* Ni3Cu7 (C2/m), +1% biaxial strain parallel to (010): DFT-PBEsol volume 11 A^3/atom
* Eu (P63/mmc): MVS magnetization M 8.5 Bohr magnetons per atom
* Mg2NiCu3 (R-3m): DFT-HSE06 (remark: doubtful: it includes the strain energy of another functional's geometry) heat of formation -0.1 eV atom⁻¹
* IrPd2 (I4/mmm): DFT-r2SCAN electronic density of states near the Fermi level (within about 0.2 eV) 1.672 states/eV per atom, average v_F 3.318 10⁵ m/s, Voigt–Reuss–Hill shear modulus 89.74 GPa, Hill-averaged Young's modulus 239.1 GPa, C11 374.2 GPa, C12 157.8 GPa
* GeSnO3 (Pm-3m): TM calculated bandgap 1.8 eV
* B4NP2As (P3m1): SG4 K_0 180 GPa
* Ga4Al4AsPSb6 (Cm), at 6 GPa: MS-PBEl electronic density of states near the Fermi level (within about 0.4 eV) 0.040 states/eV per atom
* MnFe4Al3 (P4/mmm), uniaxial strain ε = +2% along [001]: PBEsol+SOC (remark: doubtful: the run may have ended in a false, metastable or unconverged electronic or spin state) electronic density of states near the Fermi level (within about 0.2 eV) 1.102 states/eV per atom
* WCo3Si5 (I-4m2), +0.8% biaxial strain parallel to (001): MS-B86bl electronic density of states near the Fermi level (within about 0.2 eV) 0.277 states/eV per atom
* BaSr2Cd3O6 (C2): B3LYP calculated bandgap 3.2 eV
* Ti4GaC2S (P-6m2): DFT-PBEsol C33 312.2 GPa, C44 137.0 GPa, Poisson's ratio (Hill) 0.189, isotropic aggregate V_P 8.121 km s⁻¹, v_t (polycrystal) 5.030 km s⁻¹, Debye temperature Θ_D from the average sound velocity 707.1 K
* B19 TiAu, external pressure of 2.5 GPa: OFR2 electronic density of states near the Fermi level (within about 0.2 eV) 0.688 states/eV per atom, average v_F 3.612 10⁵ m/s, spin polarization P close to the Fermi level 36.30 %, maximum spin magnetic moment on a single atom 0.755 Bohr magnetons; vs experiment: TiAu (orthorhombic Pmma) at ambient pressure: ordered moment 0.15 μB (for Ti, neutron diffraction)
* Ge2SnSiO8 (Pmmm), uniaxial strain ε = +1% along [001]: DFT-r2SCAN volume 10 A^3/atom
* Cs6H4ClF (C2/m): r²SCAN+D3(BJ) ε_s 9
* C3H6N6O5 (P21/c), at 6 GPa: r²SCAN+D3(BJ) wavenumber of the lowest-lying optical phonon at the Brillouin zone centre (negative if imaginary) -99.60 cm⁻¹
* AgLi2IrH6 (P-3m1), -0.5% biaxial strain parallel to (0001): HSEsol calculated bandgap 2.9 eV
* Nb2Co2GaBi (I-42d): MACE-MPA-0 (machine-learned potential) Voigt–Reuss–Hill shear modulus 72.38 GPa, Hill-averaged Young's modulus 190.6 GPa, C11 272.1 GPa, C12 120.0 GPa, C13 122.0 GPa, C33 288.7 GPa
* CaBi3Fe3TiO12 (R3): DFT-r2SCAN heat of formation -1.9 eV atom⁻¹
* LuV2 (P6/mmm): SevenNet-l3i5 (machine-learned potential) C11 -330.9 GPa, C12 576.9 GPa, C13 66.30 GPa, C33 167.3 GPa, C44 34.21 GPa
* VMo2Se2Te4 (P3m1): DFT-PBEsol maximum spin magnetic moment on a single atom 1.377 Bohr magnetons
* Ba4Al6O12Te (I-43m), on the lattice of Sr4Al6O12Te: DFT-HSE06 (remark: doubtful) m_h* (harmonic average over directions) 2.189 m_0
* C6H4BCl3N2Se (C2/m), external pressure of 6 GPa: r²SCAN+D3(BJ) wavenumber of the lowest-lying optical phonon at the Brillouin zone centre (negative if imaginary) 74.79 cm⁻¹
* Ti2Rh2ZnCu (C2/m): DFT (LDA) electronic density of states near the Fermi level (within about 0.2 eV) 0.666 states/eV per atom
* Sb2S2Se (Pnnm): DFT-HSE06 (remark: doubtful: it includes the strain energy of another functional's geometry) heat of formation -0.1 eV atom⁻¹